| formula | space group | case | functional | remark | result | experiment |
|---|---|---|---|---|---|---|
| IKO6Pt | P312 | - | r2SCAN+D3(BJ) | - | direction-averaged optical dielectric constant 3.790; polarization-averaged long-wavelength refractive index 1.947; double refraction (n_e − n_o) -0.561 | - |
| barium copper sulfide (Ba2Cu3S5) | Cmmm | - | DFT (PBEsol) | - | elastic Debye temperature θ_D 226.5 K | - |
| intermetallic NbMo3 | P4/mmm | - | DFT-LDA | - | formation enthalpy -0.08 eV per atom | - |
| silver copper indium selenide (AgCuIn2Se4) | I-4 | - | HISS | - | calculated energy gap 1.35 eV | AgCuIn2Se4 (alloy, I-42d): band gap 1.09 eV (film, 300 K, optical transmission) |
| cesium zinc oxide (Cs2ZnO2) | Ibam | - | DFT (PBEsol) | - | cell volume per atom 21.9 Å³/atom | - |
| intermetallic Rh3Sn | P63/mmc | - | HSEsol | - | calculated energy gap 0.00 eV | - |
| lanthanum gallium selenide (LaGaSe2) | P21 | - | HISS+SOC | - | lowest optical-branch frequency at the BZ center (negative for an imaginary mode) 59.99 cm-1 | - |
| MgSc2SnN4 | I-42m | - | HSE06 hybrid DFT | - | calculated energy gap 3.17 eV | - |
| intermetallic YNi4Cu | F-43m | - | SevenNet-0 (machine-learned potential) | - | formation enthalpy -0.30 eV per atom | - |
| intermetallic Co2ZnSn | I4/mmm | - | vdW-DF | - | magnetic moment 0.11 Bohr magnetons per atom | - |
| m-HfO2 | - | uniaxially strained by -1.2% along [100] | DFT (PBEsol) | - | cell volume per atom 11.2 Å³/atom | unstrained HfO2 (P21/c): volume 11.53 Å³/atom (diffraction) |
| intermetallic Ca3Ag2 | Immm | - | PET-OMAD-S (machine-learned potential) | without LO-TO splitting | highest-frequency Γ mode without LO–TO splitting 189 cm-1 | - |
| intermetallic Rh5Sn | R32 | - | vdW-DF3-opt2 | - | formation enthalpy -0.10 eV per atom | - |
| Y3NbRu4 | P4/mmm | - | DFT (PBEsol) | - | room-temperature resistivity 8.0 micro-ohm cm | - |
| Mg2CdZnO4 | P-4m2 | - | DSH | - | calculated lowest direct band-gap energy E_dir 4.305 eV | - |
| As4Ga3In2Sb | Cm | - | r2SCAN meta-GGA | - | mean distance between the gallium site and the 4 closest atoms 2.508 angstrom | - |
| iridium rhodium silicide (IrRh5Si4) | C2/m | - | r2SCAN+SOC | doubtful: it includes the strain energy of another functional's geometry | ΔH_mix relative to Ir3Si2 (P-3m1) and Rh3Si2 (P-3m1) 5.307 meV per atom | - |
| lithium silver telluride (Li3AgTe) | P63/m | - | DFT (PBEsol) | - | calculated energy gap 0.00 eV | - |
| wurtzite CdO | - | uniaxially strained by -1% along [1-100] | DFT (PBEsol) | - | lowest optical-branch frequency at the BZ center (negative for an imaginary mode) 52.96 cm-1 | - |
| barium zirconium tantalum oxide (Ba2ZrTaO6) | P4/mmm | - | DFT (PBEsol) | - | formation enthalpy -3.18 eV per atom | - |
| HfMgO6ScY | R3 | -3.6% (0001) biaxial strain, out-of-plane dimension fixed | DD-r2SCANH | - | calculated lowest direct band-gap energy E_dir 7.672 eV | - |
| NOP | P32 | - | MACE-MPA-0 (machine-learned potential) | - | cell volume per atom 11.8 Å³/atom | - |
| Hf2S2Se3Te3Zr2 | Pm | - | vdW-DF-cx | doubtful: it includes the strain energy of another functional's geometry | formation enthalpy -1.24 eV per atom | - |
| intermetallic SrCuGa | P63/mmc | - | r2SCAN meta-GGA | - | average DOS within approximately ±0.2 eV of the Fermi level 0.789 states/eV per atom; polarization-averaged intraband plasma energy 5.650 eV; free-carrier plasma energy in the ab plane 6.034 eV; ω_p ∥ c 4.790 eV; mean ρ_0 × λ over crystal directions 10.22 10⁻¹⁶ Ω m²; ρλ figure of merit for basal-plane transport 9.496 10⁻¹⁶ Ω m² | - |
| AgZnSbO4 | I-4 | - | r2SCAN meta-GGA | - | lowest optical-branch frequency at the BZ center (negative for an imaginary mode) 45.77 cm-1 | - |
| intermetallic WCuIrRh | F222 | - | OFR2 | - | average DOS within approximately ±0.4 eV of the Fermi level 0.465 states/eV per atom | - |
| L12 AlNi3 | - | uniaxially strained by +1% along [001] | EAM (force field) | - | cell volume per atom 11.0 Å³/atom | - |
| BaSrMgB2O6 | Cm | - | MACE-MPA-0 (machine-learned potential) | - | formation enthalpy -2.91 eV per atom | - |
| intermetallic MoPt | Pmma | shear strain of +2.4% between the [010] and [001] directions | r2SCAN meta-GGA | - | mean NN distance 2.729 angstrom; minimum first-shell coordination distance d_min of Pt 2.729 angstrom; largest Pt–ligand distance in the first coordination shell 2.858 angstrom | - |
| strontium cobalt oxide (Sr2CoO3) | Immm | with the lattice vectors of Ca2CoO3 | CHGNet 0.3.0 (machine-learned potential) | without LO-TO splitting | highest-frequency Γ mode without LO–TO splitting 551 cm-1 | - |
| LaGaIn2O6 | R-3 | - | DFT-LDA | - | m_e* 0.35 m0 | - |
| Al3P2Sb | P-4m2 | - | DFT (PBEsol) | - | calculated lowest direct band-gap energy E_dir 0.570 eV | - |